First-principles data

1. Ta2RuAl (Immm), on the lattice of Mo2RuAl: PBEsol DOS within ~0.2 eV of EF 0.624 states/eV per atom, mean Fermi velocity ⟨vF⟩ 4.194 10⁵ m/s, isotropically averaged Drude plasma energy 5.039 eV, orientation-averaged ρλ product 9.954 10⁻¹⁶ Ω m²
2. Zr3N2 (R-3m): HSE06 (remark: without LO-TO splitting) maximum zone-center phonon frequency (no LO-TO splitting) 500 1/cm
3. gallium arsenate (GaAsO4) (I41/amd): SevenNet-0 (machine-learned potential) softest optical mode frequency at q = 0 (negative if unstable) 53.72 1/cm
4. Ti3S5Te (P31m): LDA DOS within ~0.2 eV of EF 0.309 states/eV per atom
5. K2CuAuO4 (Amm2): PBEsol (remark: doubtful) static dielectric constant κ 7
6. Bi4Pb2ZnCd (I-4): r2SCAN crystallographic density Dx 7.817 g cm⁻³, mean nearest-neighbor separation 2.823 Å, unit-cell edge length a 6.689 Å, lattice constant c 13.56 Å, average distance from the Bi site to its 4 nearest neighbors 2.914 Å
7. chalcopyrite cadmium silicon phosphide, uniaxial [100] strain of +1%: PET-OMAD-S (machine-learned potential) V/N 21 A^3/atom
8. RhRb3H6 (Fm-3m), uniaxial [110] strain of -0.8%: WC calculated bandgap energy 3.0 eV
9. NiAl (Pmmn): PBEsol DOS within ~0.2 eV of EF 0.589 states/eV per atom, mean Fermi velocity ⟨vF⟩ 4.398 10⁵ m/s
10. zircon-type lutetium orthovanadate (I41/amd), uniaxial [110] strain of +1%: HSE06 calculated minimum direct energy gap 4.483 eV; vs lab value: unstrained LuVO4 (I41/amd): band gap = 3.79 eV (normal-incidence reflectance maximum)
11. CuCNS (P63mc), -0.5% biaxial strain in the (10-10) plane: r2SCAN+D3(BJ)-ATM relative permittivity εr (electronic contribution, averaged over directions) 4.597, directionally averaged long-wavelength refractive index 2.144
12. RhPt3Ca2 (R-3m): PBEsol softest optical mode frequency at q = 0 (negative if unstable) 78.06 1/cm, phonon contribution to the basal-plane electrical resistivity at 300 K 15.81 uOhm cm, phonon-induced electrical resistivity in the c direction at 300 K 15.50 uOhm cm, λe-ph 0.207, 300 K electron mean free path 12.00 nm
13. InBN2 (I-42d): optB86b-vdW V/N 10 A^3/atom
14. Ir3Si (I4/mcm): PET-OMAD-S (machine-learned potential) c44 103.0 GPa, VRH Poisson's ratio 0.312, speed of sound (longitudinal, polycrystalline) 5.099 km s⁻¹, transverse wave speed cT in a polycrystalline solid 2.667 km s⁻¹, Debye temperature derived from elastic moduli 372.2 K
15. La2MgZnN (P4/mmm), at 1.5 GPa: PBEsol DOS within ~0.2 eV of EF 0.709 states/eV per atom
16. Bi4Sn2ZnHg (I-4): HSE12s DOS within ~0.2 eV of EF 0.041 states/eV per atom
17. Cs3SO4Br (P-43m): HSE06 calculated minimum direct energy gap 4.875 eV
18. LiSe8 (C2): r2SCAN heat of formation -0.1 eV atom⁻¹
19. SrAsH (P21/m), -0.8% biaxial strain in the (010) plane: r2SCAN V/N 22 A^3/atom
20. GaCo2Ge2 (P-3m1): HSE06 DOS within ~0.2 eV of EF 0.229 states/eV per atom, VRH shear modulus G 61.50 GPa, E_Hill 163.3 GPa, c11 213.2 GPa, c12 97.69 GPa, c13 116.6 GPa
21. Cs2TeBr4I2 (I4/mmm): r2SCAN+rVV10 heat of formation -1.4 eV atom⁻¹
22. CuCrTe4 (P2/m), with the lattice vectors of CrAuTe4: r2SCAN softest optical mode frequency at q = 0 (negative if unstable) 49.36 1/cm
23. rock-salt ZnTe (Fm-3m): TM calculated bandgap energy 0.0 eV; vs lab value: ZnTe (cubic, F-43m): band gap = 2.25 eV (300 K)
24. MgGeAsP (I212121): PBEsol V/N 23 A^3/atom